Calculated properties

Calculations on InAl2BP4 in Pm with M06 yield a theoretical maximum gap around the Fermi energy of 1.946 eV and a theoretical ε(lowest unoccupied) − ε(highest occupied) of 1.946 eV. With HSE06, we obtain for v_Mn[0] in MgMn2Cl6 in C2/m (supercell of 36 atoms) (remark: not the ground state) a theoretical maximum gap around the Fermi energy of 2.252 eV, a theoretical ε(lowest unoccupied) − ε(highest occupied) of 1.254 eV, a total spin moment per cell of 33 μB and a maximum local spin moment of 4.601 μB. Calculations on F_i[0] in Rb2CaZnF6 in Fm-3m (supercell of 40 atoms) with HSE06 yield a theoretical maximum gap around the Fermi energy of 4.606 eV, a theoretical ε(lowest unoccupied) − ε(highest occupied) of 3.179 eV, a total spin moment per cell of 1 μB and a maximum local spin moment of 0.522 μB. Calculations on v_Zn[0] (site 2 of 3) in Cd3Zn3S2Se4 in Pm (supercell of 24 atoms) with AK13 yield a theoretical maximum gap around the Fermi energy of 2.443 eV and a theoretical ε(lowest unoccupied) − ε(highest occupied) of 0.000 eV. Calculations on Au substituting for Ca in K2NiF4-type Ca2SiO4 in I4/mmm (1 in 10) with vdW-DF-C09 yield a theoretical maximum gap around the Fermi energy of 2.570 eV and a theoretical ε(lowest unoccupied) − ε(highest occupied) of 0.000 eV. In the lab, undoped Al0.25Ga0.25In0.5P (alloy, F-43m) shows a band gap of 2.25 eV (disordered alloy, at direct-indirect crossover composition). Calculations on Si substituting for P (next to 2 Ga and 2 In) in In2GaAlP4 in Amm2 (1 in 24) with TASK yield a theoretical maximum gap around the Fermi energy of 2.042 eV and a theoretical ε(lowest unoccupied) − ε(highest occupied) of 0.000 eV. Calculations on v_S[0] (site 2 of 3) in a sheet of Sb2S3 (supercell of 30 atoms) with r2SCAN yield a theoretical maximum gap around the Fermi energy of 1.161 eV and a theoretical ε(lowest unoccupied) − ε(highest occupied) of 1.161 eV. In the lab, Ba2MgSi2O7 (phase not stated) shows a band gap of 7.44 eV (approximate, host of Eu-doped phosphor, photoluminescence excitation). With r2SCAN+rVV10, we obtain for Ba2MgSi2O7 in C2/c a theoretical maximum gap around the Fermi energy of 5.125 eV and a theoretical ε(lowest unoccupied) − ε(highest occupied) of 5.125 eV. With HSE06, we obtain for Zn substituting for Mg in Mg2C3 in C2/m (1 in 24) a theoretical maximum gap around the Fermi energy of 2.381 eV and a theoretical ε(lowest unoccupied) − ε(highest occupied) of 2.381 eV. As measured, undoped AgCl (Fm-3m) has a band gap of 3.2 eV (indirect). With HSE06, we obtain for a neutral Cl vacancy (site 1 of 3) in AgCl in R3m (24-atom cell) a theoretical maximum gap around the Fermi energy of 2.546 eV and a theoretical ε(lowest unoccupied) − ε(highest occupied) of 0.000 eV. Calculations on Ti substituting for Mg in MgGeAs2 in I-42d (1 in 8) with HSE06 yield a theoretical maximum gap around the Fermi energy of 1.189 eV, a theoretical ε(lowest unoccupied) − ε(highest occupied) of 1.189 eV, a total spin moment per cell of 2 μB and a maximum local spin moment of 1.490 μB. When undoped AgAlO2 (R-3m) is measured, the optical gap is 3.6 eV (powder, diffuse reflectance). With mBEEF, we obtain for Au substituting for Ag in delafossite AgAlO2 in R-3m (1 in 7) a theoretical maximum gap around the Fermi energy of 1.694 eV and a theoretical ε(lowest unoccupied) − ε(highest occupied) of 1.694 eV. With HSE06, we obtain for Te_S[0] in a sheet of In3Ga3STe5 (supercell of 60 atoms) a theoretical maximum gap around the Fermi energy of 1.914 eV and a theoretical ε(lowest unoccupied) − ε(highest occupied) of 1.914 eV. Calculations on AsS2 in P2_1 with DD-PBE0 yield a theoretical maximum gap around the Fermi energy of 2.083 eV and a theoretical ε(lowest unoccupied) − ε(highest occupied) of 2.083 eV. With r2SCAN, we obtain for a neutral O interstitial in Ba3LaRu2O9 in P63/mmc (30-atom cell) a theoretical maximum gap around the Fermi energy of 0.282 eV and a theoretical ε(lowest unoccupied) − ε(highest occupied) of 0.282 eV. With TPSSh, we obtain for Hf_Ti (8-fold site) in Cs4Ti3S14 in C2/c (site fraction 1/6) a theoretical maximum gap around the Fermi energy of 2.100 eV and a theoretical ε(lowest unoccupied) − ε(highest occupied) of 2.100 eV. Calculations on Li2SrAsH in Cmcm with MS-B86bl yield a theoretical maximum gap around the Fermi energy of 1.597 eV and a theoretical ε(lowest unoccupied) − ε(highest occupied) of 1.597 eV. With HSE06, we obtain for v_P[0] (site 4 of 4) in ordered Ga0.25Al1.75NP in Cm (supercell of 48 atoms) a theoretical maximum gap around the Fermi energy of 0.211 eV, a theoretical ε(lowest unoccupied) − ε(highest occupied) of 0.211 eV, a total spin moment per cell of 1 μB and a maximum local spin moment of 0.137 μB. With HSE06, we obtain for v_Sr[0] in Sr2CdO3 in Immm (supercell of 30 atoms) a theoretical maximum gap around the Fermi energy of 2.445 eV, a theoretical ε(lowest unoccupied) − ε(highest occupied) of 0.357 eV, a total spin moment per cell of 2 μB and a maximum local spin moment of 0.381 μB. Experiment gives undoped ZnO (P63mc) a band gap of 3.2 eV (bulk). With HSE06, we obtain for a neutral O vacancy in ZnO in Pm-3n (24-atom cell) a theoretical maximum gap around the Fermi energy of 3.000 eV and a theoretical ε(lowest unoccupied) − ε(highest occupied) of 3.000 eV. Calculations on InAl2As3 in P1 with HSE06 yield a theoretical maximum gap around the Fermi energy of 1.782 eV and a theoretical ε(lowest unoccupied) − ε(highest occupied) of 1.782 eV. With HSE06, we obtain for Au substituting for Ag (3-fold site) in Ag3SiF7 in Cm (1 in 9) a theoretical maximum gap around the Fermi energy of 2.775 eV and a theoretical ε(lowest unoccupied) − ε(highest occupied) of 2.775 eV. Calculations on Si_Al in Ga2AlPAs2 in C2 (site fraction 1/6) with HSE06 yield a theoretical maximum gap around the Fermi energy of 1.785 eV and a theoretical ε(lowest unoccupied) − ε(highest occupied) of 0.000 eV. In experiments on ZnO2 (Pa-3), the band gap is 4.6 eV (nanostructure, optical absorption). With PBE0, we obtain for Ti_Zn in pyrite-type ZnO2 (site fraction 1/8) a theoretical maximum gap around the Fermi energy of 3.582 eV and a theoretical ε(lowest unoccupied) − ε(highest occupied) of 3.582 eV. As measured, Ni3V2O8 (Cmce) has a band gap of 2.29 eV (Kagome staircase, single crystal, 300 K, optical absorption) and an ordered moment of 2.4 μB (single crystal, for Ni, 0.1 K, single-crystal neutron diffraction). With HSE12, we obtain for kagome-staircase Ni3V2O8 a theoretical maximum gap around the Fermi energy of 4.456 eV, a theoretical ε(lowest unoccupied) − ε(highest occupied) of 4.456 eV and a maximum local spin moment of 1.763 μB. As measured, undoped Cu2ZnSnSe4 (I-4) has a band gap of 1.05 eV (single crystal, electrolyte electroreflectance). With M11, we obtain for Au substituting for Cu (site 1 of 2) in kesterite Cu2ZnSnSe4 in I-4 (1 in 10) a theoretical maximum gap around the Fermi energy of 5.040 eV and a theoretical ε(lowest unoccupied) − ε(highest occupied) of 5.040 eV. With SCAN, we obtain for InAlAsSb in R3m a theoretical maximum gap around the Fermi energy of 0.235 eV and a theoretical ε(lowest unoccupied) − ε(highest occupied) of 0.235 eV. Calculations on Sc2MnTiO6 in R3 with HSE06 yield a theoretical maximum gap around the Fermi energy of 3.406 eV, a theoretical ε(lowest unoccupied) − ε(highest occupied) of 3.406 eV and a maximum local spin moment of 4.296 μB. In the lab, Y2O3 (Ia-3) shows a band gap of 5.6 eV (approximate). With PBEsol+SOC, we obtain for cubic Y2O3 in Ia-3 a theoretical maximum gap around the Fermi energy of 4.019 eV and a theoretical ε(lowest unoccupied) − ε(highest occupied) of 4.019 eV. Calculations on Mg_Li in Li2SrSnSe4 in I-42m (site fraction 1/8) with HSE06 yield a theoretical maximum gap around the Fermi energy of 2.440 eV and a theoretical ε(lowest unoccupied) − ε(highest occupied) of 0.000 eV. Calculations on C_N (next to 1 Mg, 2 Sc and 1 Sn) in MgScSnN3 in Cc (site fraction 1/24) with r2SCAN+D3(BJ)-ATM (remark: doubtful) yield a theoretical maximum gap around the Fermi energy of 1.299 eV. As measured, Hg2TeBr3 (P21/c) has a band gap of 2.03 eV (optical absorption edge). With PBEsol+D3, we obtain for Hg2TeBr3 in P2_1/c a theoretical maximum gap around the Fermi energy of 1.730 eV and a theoretical ε(lowest unoccupied) − ε(highest occupied) of 1.730 eV.